hexagonal palladium(II) selenide (PdSe) [No. 194], +1% axial strain in the [0001] direction / DFT-r2SCAN / average vF 4.423 10⁵ m/s / strain energy per atom 0.494 meV/atom / uniaxial normal stress (compression negative) 0.893 GPa
trigonal ordered SnS₁.₄Se₀.₆ [No. 156], ordered, space group P3m1, 10% unlike pairs / PBEsol0 / theoretical energy gap 1.86 eV [lab value: SnS1.4Se0.6 (alloy, P-3m1): band gap = 1.8 eV (indirect absorption edge at 5-300 K)]